We ran r²SCAN+D3(BJ) on neutral V_N in AgNO2 (space group #44) (32-atom host supercell) and found that its average outward movement of the atoms coordinating the defect site is -0.579 Å and its displacement d_max of the most displaced host atom is 0.920 Å.

When the (110) facet of chalcopyrite GaCuSe2 (6.0 Å thin film) is calculated with r²SCAN+D3(BJ), the electron affinity (EA) is 4.63 eV. In experiments on GaCuSe2 (I-42d), the electron affinity is 4 eV.

When a 2D slab of Ge3H is calculated with DFT-PBE, the lattice constant a is 4.063 Å and the thickness d from the bottommost to the topmost atom is 10.56 Å.

When Si_Ge in Ru2ThGe2 (space group #139) (1 out of 10) is calculated with r²SCAN+rVV10 (remark: doubtful: it includes the strain energy of another functional's geometry), the energy of substitution is -0.63 eV.

We ran DFT-HSE06 on the (110) facet of HfSiTe4 (space group #36) (11.4 Å thin film) and found that its ionization potential (IP) is 5.07 eV.

When Bi_Te (4-fold site) in AlNaTe2 (space group #38) (1 out of 18) is calculated with PBE+D3(BJ), the energy of substitution is 1.22 eV.

When the (111) facet of L12 SnPd3 (space group #221) (11.5 Å thin film) is calculated with SCAN, the theoretical E_g is 0.00 eV.

When neutral V_Ti in Ti2SiGe (space group #10) (24-atom host supercell) is calculated with DFT (LDA), the electronic density of states near the Fermi level (within about 0.4 eV) is 0.709 states/eV per atom.

We ran DFT-PBEsol on the (100) facet of MnWAs (space group #129) (9.4 Å thin film) (remark: doubtful: it includes the strain energy of another functional's geometry) and found that its γ_surf is 2.07 J m-2.

When the (100) facet of AuCoSi2 (space group #31) (7.0 Å thin film) is calculated with r²SCAN+rVV10, the electronic density of states near the Fermi level (within about 0.2 eV) is 0.401 states/eV per atom.

We ran DFT (LDA) on Cd2MgK3F9 (space group #164) (remark: doubtful: it includes the strain energy of another functional's geometry) and found that its ΔH_f is -2.89 eV/atom.

When Sb_Se in a sheet of W3S4Se2 (Sb doping level: 25%) is calculated with DFT-PBE (remark: doubtful), the work function Φ is 5.68 eV.

We ran DFT-r2SCAN on N_O (site 3 of 5) in VNbO5 (space group #9) (N doping level: 3.33%) and found that its net spin magnetization integrated over the cell is 1 μB and its maximum site-projected spin moment is 0.564 μB.

When neutral V_As (next to 3 Al and 1 In) in InAl3PAs3 (space group #38) (32-atom host supercell) is calculated with DFT-PBE (remark: doubtful: the moment doesn't fit the electron count, so bands are partly filled on this k-mesh), the net spin magnetization integrated over the cell is 0.888 μB and the maximum site-projected spin moment is 0.058 μB.

When Cd2P3I (space group #15) is calculated with HSE06@PBE, the theoretical E_g is 1.78 eV. As measured, it has a band gap of 1.74 eV (powder).

We ran r²SCAN+rVV10 on a 2D slab of YLaGeI2 (space group #160) (thickness 1 layer) (remark: doubtful) and found that its ionization potential (IP) is 5.00 eV.

When Al4ZrBaSiGe3 (space group #6) is calculated with RPBE (remark: doubtful: the k-mesh, or the interpolation on it, may be too coarse), the electronic density of states near the Fermi level (within about 0.4 eV) is 0.377 states/eV per atom.

When the (10-10) facet of wurtzite CdTe (space group #186) (16.2 Å thin film) is calculated with DFT-PBE, the ionization potential (IP) is 5.29 eV. In experiments on CdTe (F-43m), the ionisation energy is 5.8 eV.

We ran DFT-r2SCAN on neutral V_N in AlInNSb (space group #156) (36-atom host supercell) and found that its electronic density of states near the Fermi level (within about 0.4 eV) is 0.209 states/eV per atom.

When the (11-20) facet of NiCoVSi3 (space group #160) (3.8 Å thin film) is calculated with DFT-PBEsol, the avg. NN distance r_NN is 2.243 Å, the distance between the top and bottom atomic planes of the slab is 1.957 Å and the shortest interatomic contact is 2.200 Å.

When Ga5AsSb4 (space group #8) is calculated with PET-OMat-S (machine-learned potential), the bulk modulus is 46 GPa.

We ran DFT-PBE on the (110) facet of orthorhombic tridymite (SiO2) (space group #20) (4.4 Å thin film) and found that its avg. NN distance r_NN is 1.639 Å, its distance between the top and bottom atomic planes of the slab is 2.288 Å and its shortest interatomic contact is 1.617 Å.

When a 2D slab of BiAsSeTe2 (space group #160) (thickness 1 layer) is calculated with HSE06@PBE (remark: doubtful), the ionization potential (IP) is 5.41 eV.

When In3Ga2As5 (space group #160) is calculated with HSE06+D4, the theoretical E_g is 0.40 eV.

When the (11-20) facet of Ni2In-type NiMnGe (4.1 Å thin film) is calculated with DFT (LDA), the electronic density of states near the Fermi level (within about 0.2 eV) is 0.788 states/eV per atom, the electron spin polarization in an energy window around E_F is -36.28 % and the maximum site-projected spin moment is 3.621 μB.

We ran DFT-PBE on the (010) facet of W2Ta (space group #69) (9.2 Å thin film) and found that its electronic density of states near the Fermi level (within about 0.2 eV) is 0.726 states/eV per atom.

We ran rVV10 on a 2D slab of GeCr2SiTe6 (space group #146) (thickness 1 layer) and found that its ionization potential (IP) is 5.10 eV.

When WC (space group #71) ((110) biaxial strain, ε_∥ = -1.5%) is calculated with DFT-PBEsol, the electronic density of states near the Fermi level (within about 0.4 eV) is 0.492 states/eV per atom.

We ran PBEsol+D3(BJ) on a neutral Ga vacancy (site 5 of 6) in Ga6N3P2As (space group P1) (24-atom cell, from the pure elements) (remark: doubtful: it includes the strain energy of another functional's geometry) and found that its defect formation energy is 2.63 eV.

We ran DFT-PBEsol on the (11-20) surface of SnGe2 (space group P3m1) (4.2 Å film, hydrogen-capped) and found that its surface energy referenced to the bulk and molecular H2 is 0.345 J m-2.

We ran r²SCAN+rVV10 on half-Heusler NiYSb and found that its bulk modulus is 101 GPa.

When Fe2YB2 (space group #139) is calculated with DFT-PBE, the volume per atom is 12.3 Å^3/atom.